Simulation summary

Calculations on Br₄Fr₃K [Cmmm] (+3% uniaxial strain along [010]) with PET-MAD-S 1.6 (machine-learned potential) yield a volume of 48.7 A^3/atom.
Calculations on Nb3Si5C8 [P3m1] (at 6 GPa) with r2SCAN meta-GGA yield a volume of 11.5 A^3/atom.
Calculations on Ga₁₀La₂Ni [I4/mmm] (+2% biaxial strain in the (100) plane) with r2SCAN meta-GGA yield a volume of 19.3 A^3/atom.
Calculations on FMg₆NSiSn [F4̄3m] (-0.8% uniaxial strain along [111]) with LDA+SOC yield a volume of 15.7 A^3/atom.
Calculations on As₂Ba₂Hg [Cmc2₁] (-1.6% biaxial strain in the (001) plane) with HSE06 hybrid DFT yield a volume of 32.2 A^3/atom.
Calculations on Co₄PdPt [P3m1] with DFT (PBEsol) yield a volume of 12.1 A^3/atom.
Calculations on C₈Ge₇Nb [P3m1] with DFT-LDA yield a volume of 12.0 A^3/atom.
With WC, we obtain for Al₂CrFe₂Ir₂Ti [P4̄m2] (remark: not the ground state) a volume of 12.8 A^3/atom.
Calculations on NiO₂Sb [C222₁] (no spin) with DFT (PBEsol) yield a volume of 13.1 A^3/atom.
Calculations on WC-type NW (+3% uniaxial strain along [0001]) with PET-OMAD-S (machine-learned potential) yield a volume of 10.2 A^3/atom. Experimentally, unstrained NW (P-6m2) has a volume of 10.23 Å³/atom (diffraction).
Calculations on Mn7Ni [Pmmm] with SevenNet-0 (machine-learned potential) yield a volume of 10.8 A^3/atom.
Calculations on CoNi₃Ru₆ [P4mm] with DFT (PBEsol) yield a volume of 12.2 A^3/atom.